Formula; Space group; Case; Method; Remark; Result; experimental value
MgHgBeS3; Imm2, no. 44; -1.5% biaxial strain in the (001) plane; r²SCAN; without LO-TO splitting; highest Γ-point phonon frequency 544 cm⁻¹; -
V; P6/mmm; -; r²SCAN; -; average volume per atom 13.4 A^3/atom; V (Im-3m): volume 13.73 Å³/atom (diffraction)
KICl; P1, no. 1; -; r²SCAN; -; "mean high-frequency relative permittivity 2.949; directionally averaged long-wavelength refractive index 1.717"; -
Cd2ZnS2Se; Imm2, no. 44; -; PBEsol+U; -; average volume per atom 23.6 A^3/atom; -
Sc4HfTiIn6; I4/mmm; +1.5% biaxial strain in the (001) plane; r²SCAN; doubtful: two programs disagree under PBEsol; net magnetization 0.27 μB/atom; -
silicon carbide; Imm2, no. 44; -; GFN1-xTB (tight binding); without LO-TO splitting; highest Γ-point phonon frequency 832 cm⁻¹; SiC (3-layer polytype, F-43m): highest zone-centre phonon 795 cm⁻¹ (Raman)
TiSn3S6Te2; P3m1, no. 156; -4.5% uniaxial strain along [11-20]; mTASK; -; theoretical band-gap energy 0.00 eV; -
NaLiS; F-43m, no. 216; -; LDA; -; effective mass of electrons 0.32 m_0; -
Rh3PdPt2O6; C2/m, no. 12; -; GGA-PBEsol; -; bulk modulus K 221 GPa; -
CoAlGe; P4/nmm; +1% biaxial strain in the (110) plane; GGA-PBEsol; -; "near-Fermi-level density of states (DOS, window half-width ≈ 0.2 eV) 0.470 states/eV per atom; spin polarization near EF 23.76 %; maximum site-projected spin moment 0.389 μ_B; strain energy 2.300 meV/atom; mean in-plane normal stress in the tension-positive convention 2.723 GPa"; -
Ag2Zn; I4/mmm, no. 139; +2.4% biaxial strain in the (100) plane; r²SCAN; -; average volume per atom 16.3 A^3/atom; -
copper(I) dicyanamide; Cmcm, no. 63; +1% biaxial strain in the (001) plane; r2SCAN+D3(BJ); -; "strain energy 0.247 meV/atom; mean in-plane normal stress in the tension-positive convention 0.300 GPa"; -
ordered Hf0.5Zr0.5O2; I-4m2, no. 119; at 5 GPa; HSE; -; theoretical band-gap energy 5.51 eV; -
LaAlGe; P6/mmm; on the lattice of LaGaGe; MS2; -; near-Fermi-level density of states (DOS, window half-width ≈ 0.2 eV) 0.274 states/eV per atom; -
BaBi; P-62m, no. 189; -; M05-2X; -; theoretical band-gap energy 2.57 eV; -
CaN2Cl2; C2/m, no. 12; +0.8% biaxial strain in the (001) plane; rVV10; -; average volume per atom 25.5 A^3/atom; -
BiPTe2S; P2/m, no. 10; -; HSE03; -; theoretical band-gap energy 0.36 eV; -
BiYF6; Fm-3m, no. 225; -; HSE; -; theoretical band-gap energy 6.93 eV; -
SrNiH6; R-3m, no. 166; -; AM05; -; bulk modulus K 38 GPa; -
Cu3SbSe4; P-43m; -; r²SCAN; "doubtful; metallic, and in good metals electrons carry most of the heat; the lattice part leaves out scattering by electrons, so may be too high"; "κl,avg (300 K) 4.938 W/m-K; lattice thermal conductivity (κxx + κyy + κzz)/3 at 300 K with one isotope per element 4.983 W/m-K"; Cu3SbSe4 (I-42m): thermal conductivity 3.11 W/(m K) (300 K, total)
V3Ta2TiC6; P4mm, no. 99; -; r²SCAN; -; "density ρ 8.808 g/cm3; average nearest-neighbor distance ⟨dNN⟩ 2.075 Å; a 3.047 Å; length of lattice vector c 12.89 Å; average nearest-neighbor distance at the 6-coordinate Ti site 2.158 Å"; -
Hf2ZnN; P63/mmc, no. 194; -; r²SCAN; -; lowest q = 0 optical phonon frequency ν_opt (minus sign if imaginary) 47.95 cm⁻¹; -
NaTl4Br3I2; C2/m, no. 12; -; PET-MAD-S 1.6 (machine-learned potential); -; formation energy per atom -1.13 eV/atom; -
Ba2Cd4P2SbAs; I4mm; on the lattice of Ba2Ca4P2SbAs; r²SCAN; -; near-Fermi-level density of states (DOS, window half-width ≈ 0.2 eV) 0.330 states/eV per atom; -